## MoGeSi [No. 99]
MACE-MPA-0 (machine-learned potential) results
mean atomic volume: 14.5 A^3/atom

## Mo2SSe3 [P-3m1], +1.5% biaxial strain in the (0001) plane
SevenNet-l3i5+D3(BJ) (machine-learned potential) results
mean atomic volume: 19.9 A^3/atom

## Li₂Cu₃F₆ [No. 12]
DFT (PBEsol) results
mean atomic volume: 11.0 A^3/atom

## Hf₂ZrMoN₄ [No. 99]
DFT (PBE) results
mean atomic volume: 11.5 A^3/atom

## orthorhombic perovskite barium titanate, +1% biaxial strain parallel to (100)
rigid-ion Morse (force field) results
remark: doubtful
mean atomic volume: 12.9 A^3/atom
observed: unstrained BaTiO3 (Amm2): volume 12.87 Å³/atom (diffraction)

## B2 TiPt [No. 221]
DFT (PBEsol) results
mean atomic volume: 15.5 A^3/atom
observed: volume 16.26 Å³/atom (diffraction)

## L10 FeNi [No. 123]
EAM (force field) results
mean atomic volume: 11.3 A^3/atom
observed: volume 11.49 Å³/atom (diffraction)

## PdNi3Ge4 [Pm], -1.5% uniaxial strain along [001]
SevenNet-0 (machine-learned potential) results
mean atomic volume: 14.3 A^3/atom